Compound & Symmetry & Case & Method & Remark & Result & measured \\
\hline
Au2SrBaS2Cl2 & No. 99 & - & HSE06 & - & theoretical lowest direct band-gap energy E_dir 1.748 eV & - \\
okayamalite (Ca2B2SiO7) & - & uniaxial strain ∥ [100]: +2%, transverse dimensions constant & G0W0+BSE & - & RI at 589 nm (incl. excitons) 1.759 & - \\
GaZr6P2 & No. 189 & under biaxial strain of +1.5% in the (0001) plane & PBEsol & - & electronic density of states near the Fermi level (within about 0.2 eV) 0.377 states/eV per atom; strain-induced change in total energy 6.369 meV/atom; mean in-plane normal stress in the tension-positive convention 3.644 GPa & - \\
Pt2HfSe3Te3 & No. 157 & - & r2SCAN-L & - & theoretical energy gap 0.55 eV & - \\
AuPd6Fe & No. 123 & - & EAM (force field) & - & C44 71.10 GPa; VRH Poisson's ratio 0.381; speed of sound (longitudinal, polycrystalline) 4.481 km/s; transverse acoustic velocity vT in polycrystalline form 1.962 km/s; Debye temperature from elastic wave velocities 269.6 K & - \\
Pb4SrSe4S & No. 71 & under biaxial strain of -2% in the (100) plane & HSE06 & - & theoretical energy gap 1.17 eV & - \\
CBrN & No. 59 & under biaxial strain of +1.6% in the (010) plane & PET-OMat-S+D3(BJ) (machine-learned potential) & - & volume per atom 22.4 A^3/atom & - \\
Ni5Fe3 & No. 123 & - & mBEEF & - & theoretical energy gap 0.00 eV & - \\
R-phase TiNi & No. 147 & under biaxial strain of -1% in the (0001) plane & MEAM (force field) & - & strain-induced change in total energy 2.047 meV/atom; mean in-plane normal stress in the tension-positive convention -2.414 GPa & - \\
MnAs2O6 & P-31m & - & r2SCAN+SOC & - & theoretical energy gap 1.52 eV & - \\
AlGa2N2P & No. 44 & - & PBEsol & - & formation energy -0.52 eV/atom & - \\
Ag2B2S3Se & No. 5 & C2-ordered, unlike-pair fraction 54% & optB88-vdW & doubtful: it includes the strain energy of another functional's geometry & E_rel (reference: C2 ordering, 46% unlike pairs) -0.104 meV/atom & - \\
AgNb2Te4 & No. 156 & - & r2SCAN+rVV10 & - & formation energy -0.41 eV/atom & - \\
In5N2Sb3 & No. 44 & 1 GPa & v2-sregTM & - & theoretical energy gap 0.00 eV & - \\
NaBaTiBiO6 & F-43m & +1% biaxial strain in the (001) plane & DD-RSH-CAM & - & theoretical lowest direct band-gap energy E_dir 3.017 eV & - \\
C2As2F12N2Te4 & P21/c & at 2 GPa & BEEF-vdW & doubtful & reciprocal of the direction-averaged inverse hole effective mass 3.838 m0 & - \\
Cd3Hg2ZnTe6 & P3m1 & +2.4% biaxial strain in the (0001) plane & PBEsol & - & volume per atom 34.1 A^3/atom & - \\
Zn2Ba4PNAs2 & No. 6 & -1.5% (001) biaxial strain, out-of-plane dimension fixed & PBEsol & - & electron effective mass m* 0.31 m0 & - \\
CdLi4As2 & R-3m & - & HSE06 & doubtful & theoretical lowest direct band-gap energy E_dir 0.889 eV & - \\
Ca3SeTe2 & P-3m1 & - & RPA@r2SCAN & - & formation energy -2.01 eV/atom & - \\
La2MnPt3As4 & P-4m2 & no spin & WC & - & electronic density of states near the Fermi level (within about 0.4 eV) 0.704 states/eV per atom & - \\
BiSnTl & No. 160 & - & HSE06 & - & theoretical energy gap 0.00 eV & - \\
ZrP2O6H2 & No. 164 & - & HSE06+D3 & - & volume per atom 12.9 A^3/atom & volume 12.89 Å³/atom (diffraction) \\
RuLuSr2O6 & No. 123 & - & PBEsol & not the ground state & electronic density of states near the Fermi level (within about 0.2 eV) 0.388 states/eV per atom; largest atomic spin magnetic moment 1.626 Bohr magnetons & RuLuSr2O6 (P21/c): ordered moment 2.1 μB (powder, for Ru, neutron diffraction) \\